We ran DFT-PBE on rhombohedral lanthanum cobaltate and found that its unit-cell parameter a is 5.489 Å and its lattice parameter c is 13.12 Å. In experiments on it, a = 5.439, c = 13.086 Å (295 K, powder XRD). We ran r²SCAN+rVV10 on Ge<sub>4</sub>SSe<sub>3</sub> in Pm and found that its unit-cell parameter a is 4.531 Å, its lattice parameter b is 3.750 Å and its lattice parameter c is 10.82 Å.